Na3CrH6 (space group R-3, No. 148) by HSE06 hybrid DFT → theoretical widest gap near the Fermi level 4.702 eV, theoretical gap between filled and empty levels 4.702 eV, largest spin moment on one atom 2.352 μB
zinc metagermanate (space group Pnma, No. 62), P substituting for Zn, 12.5% P substitution by HSE06 hybrid DFT → theoretical widest gap near the Fermi level 1.753 eV, theoretical gap between filled and empty levels 0.000 eV
InAl5P2As4 (space group P3m1, No. 156), neutral Al-on-In antisite defect, 48-atom supercell by HSE06 hybrid DFT → theoretical widest gap near the Fermi level 1.583 eV, theoretical gap between filled and empty levels 1.583 eV
macedonite (lead titanate), Sc substituting for Pb, 1 out of 8 by r2SCAN meta-GGA → theoretical widest gap near the Fermi level 2.161 eV, theoretical gap between filled and empty levels 0.000 eV
GaAl5N6 (space group P3m1, No. 156) by HSE06 hybrid DFT → theoretical widest gap near the Fermi level 4.854 eV, theoretical gap between filled and empty levels 4.854 eV
ScGaO3 (space group R3) by DFT-LDA → theoretical widest gap near the Fermi level 4.010 eV, theoretical gap between filled and empty levels 4.010 eV
rocksalt calcium oxide, Re substituting for Ca, 1 out of 16 by HSE06 hybrid DFT (remark: doubtful: the run may have ended in a false, metastable or unconverged electronic or spin state) → theoretical widest gap near the Fermi level 2.379 eV, theoretical gap between filled and empty levels 0.263 eV [experimental value: undoped CaO (Fm-3m): band gap = 7.0 eV]
LaPbSbO6 (space group P312, No. 149), neutral interstitial H atom, 27-atom supercell by r2SCANh → theoretical widest gap near the Fermi level 1.810 eV, theoretical gap between filled and empty levels 0.738 eV, net spin moment of the cell 1 μB, largest spin moment on one atom 0.207 μB
InGa7P2As6 (space group P1) by r2SCAN meta-GGA → theoretical widest gap near the Fermi level 0.814 eV, theoretical gap between filled and empty levels 0.814 eV
Ag3NO3Se (space group R3c, No. 161), P substituting for Se, 1 out of 4 by HLE17 → theoretical widest gap near the Fermi level 1.070 eV, theoretical gap between filled and empty levels 0.000 eV
Ca2BiSbO6 (space group R-3, No. 148), S substituting for O, 16.7% S substitution by HSE06 hybrid DFT → theoretical widest gap near the Fermi level 3.248 eV, theoretical gap between filled and empty levels 3.248 eV
NaCrSe2 (space group R3m, No. 160), As substituting for Se (site 2 of 2), 1 out of 14 by DD-r2SCANH → theoretical widest gap near the Fermi level 0.877 eV, theoretical gap between filled and empty levels 0.000 eV, net spin moment of the cell 20 μB, largest spin moment on one atom 3.240 μB
ScIn3GaN5 (space group R3m, No. 160), Sn substituting for In (site 1 of 3), 1 out of 9 by r2SCAN+rVV10 → theoretical widest gap near the Fermi level 0.578 eV, theoretical gap between filled and empty levels 0.000 eV
LiFeSn2O6 (space group C2/c, No. 15) by HSE06 hybrid DFT (remark: not the ground state) → theoretical widest gap near the Fermi level 3.402 eV, theoretical gap between filled and empty levels 3.402 eV, largest spin moment on one atom 4.155 μB
YBiO2F2 (space group P-4m2), neutral Y vacancy, 24-atom cell by HSE06 hybrid DFT → theoretical widest gap near the Fermi level 2.021 eV, theoretical gap between filled and empty levels 1.485 eV, net spin moment of the cell 1 μB, largest spin moment on one atom 0.218 μB
Hf2TiGeO8 (space group P2/m, No. 10), neutral O monovacancy (next to 1 Ge and 2 Hf), 24-atom supercell by HSE06 hybrid DFT → theoretical widest gap near the Fermi level 2.228 eV, theoretical gap between filled and empty levels 2.228 eV
Rb2NaScBr6 (space group I4/m, No. 87), neutral native Br interstitial, 30-atom supercell by HSE06 hybrid DFT → theoretical widest gap near the Fermi level 2.607 eV, theoretical gap between filled and empty levels 1.537 eV, net spin moment of the cell 1 μB, largest spin moment on one atom 0.403 μB
pseudobrookite-type aluminum titanate, Cr substituting for Al, 25% Cr substitution by DFT-LDA (remark: doubtful) → theoretical widest gap near the Fermi level 1.203 eV
AlB6N7 (space group C2, No. 5), In substituting for B (site 3 of 3), 1 out of 24 by r2SCAN meta-GGA → theoretical widest gap near the Fermi level 4.324 eV, theoretical gap between filled and empty levels 4.324 eV
GaAl3B2P6 (space group C2, No. 5), C substituting for P (next to 2 Al and 2 B), 1 out of 18 by DFT (PBEsol) (remark: doubtful: the cell isn't fully relaxed) → theoretical widest gap near the Fermi level 0.509 eV, theoretical gap between filled and empty levels 0.000 eV
MgVO3 (space group Cmcm, No. 63), Mn substituting for vanadium, 1 out of 8 by HSE06 hybrid DFT → theoretical widest gap near the Fermi level 2.278 eV, theoretical gap between filled and empty levels 2.278 eV, net spin moment of the cell 10 μB, largest spin moment on one atom 3.201 μB
WMo3S2Te6 (space group Imm2, No. 44), Bi substituting for Te (next to 3 Mo), 1 out of 12 by vdW-DF-C09 → theoretical widest gap near the Fermi level 0.499 eV, theoretical gap between filled and empty levels 0.000 eV
ZnVF5 (space group C2/c, No. 15), neutral native Zn interstitial, 28-atom supercell by vdW-DF2 → theoretical widest gap near the Fermi level 0.454 eV, theoretical gap between filled and empty levels 0.000 eV
Sc3InGa2N6 (space group Pm, No. 6), O substituting for N (next to 3 Ga and 3 Sc), 1 out of 12 by DFT-LDA → theoretical widest gap near the Fermi level 0.961 eV, theoretical gap between filled and empty levels 0.000 eV